Compound & Symmetry & experiment & Theory & Logarithmic volume derivative of the magnetic moment & Bulk modulus −V(∂P/∂V) [GPa] \\
\hline
ZrNi$_{4}$Sn & F-43m & - & r²SCAN & 4.33 & 180 \\
TaW$_{2}$Se$_{4}$S$_{2}$ & R3m & - & r2SCAN+rVV10 & 0.86 & 40.9 \\
Ba$_{2}$CuRuO$_{6}$ & I4/mmm & - & r²SCAN & -0.08 & 120 \\
Ce$_{2}$PdGa$_{10}$ & I4/mmm & - & r²SCAN & 0.37 & 79.7 \\
V$_{3}$Fe$_{4}$ & R-3 & - & r²SCAN & 1.94 & 129 \\
Sc$_{5}$Co$_{2}$In$_{4}$ & Pbam & - & r²SCAN & 2.00 & 82.1 \\
HfFeAl$_{5}$ & P4/mmm & - & r²SCAN & 4.35 & 111 \\
Gd$_{3}$In$_{5}$ & Cmcm & - & r²SCAN & 0.03 & 60.6 \\
Ba$_{3}$CuAg & C2/m & - & r2SCAN+rVV10 & 0.53 & 13.3 \\
Fe$_{2}$TiGa & Fm-3m & - & r²SCAN & 1.44 & 119 \\
ordered Ba$_{0.8}$Sr$_{0.2}$ & I4/m & - & r²SCAN & -0.16 & 8.9 \\
V$_{7}$Ga & I4/mmm & - & r²SCAN & 3.65 & 158 \\
Y$_{2}$CoNi$_{3}$As$_{4}$ & P-4m2 & - & r²SCAN & 1.16 & 131 \\
Sc$_{4}$Rh & I4/m & - & r²SCAN & -0.07 & 69.0 \\
CoZnGa & Pmmm & - & r²SCAN & 3.31 & 110 \\
Sc$_{6}$AsO$_{12}$ & R-3 & - & r²SCAN & 0.28 & 180 \\
Sc$_{6}$ZnSb$_{2}$ & P-62m & - & r²SCAN & 0.25 & 71.5 \\
Gd3AlO & Pm-3m & - & r²SCAN & 0.08 & 84.3 \\
Ta$_{2}$MoCo & P4/mmm & - & r²SCAN & 1.48 & 221 \\
Fe4RhIr3 & Pmmm & - & r²SCAN & 0.43 & 246 \\
CeRh$_{2}$Si$_{2}$ & I4/mmm & bulk modulus 139 GPa (295 K, X-ray powder diffraction to 13 GPa) & r²SCAN & 2.28 & 138 \\
CoGa$_{2}$TeO$_{8}$ & Cmmm & - & r2SCAN+U & 1.36 & 196 \\
TiAg$_{4}$ & I4/m & - & r²SCAN & 2.07 & 110 \\
Ta$_{2}$FePd & P4/mmm & - & r²SCAN & 2.47 & 208 \\